hafnium zirconate in No. 7, biaxial ε∥ = +1.6%, (001) plane by r2SCAN → length of lattice vector a 5.149 angstrom, b 5.124 angstrom, length of lattice vector c 5.198 angstrom, density ρ 8.081 g/cm3, avg. NN distance rNN 2.078 angstrom, shortest Zr–X distance (X in the first shell) 2.053 angstrom
K2PtC2 (potassium platinum carbide) in No. 164 by r2SCAN → length of lattice vector a 5.134 angstrom, length of lattice vector c 5.198 angstrom, density ρ 4.161 g/cm3, avg. NN distance rNN 2.103 angstrom; vs experiment: a = 5.123 Å (298 K, neutron powder diffraction)
Ga2AlP2As in No. 44 by PBEsol → length of lattice vector a 3.901 angstrom, b 11.71 angstrom, length of lattice vector c 5.520 angstrom, density ρ 3.994 g/cm3, avg. NN distance rNN 2.371 angstrom
TiHfCN in No. 160, +2.4% uniaxial strain parallel to [1-100] by PBE → length of lattice vector a 3.210 angstrom, length of lattice vector c 15.33 angstrom, density ρ 9.324 g/cm3, avg. NN distance rNN 2.209 angstrom, shortest Ti–X distance (X in the first shell) 2.182 angstrom, longest Ti–neighbour distance in the first coordination sphere 2.265 angstrom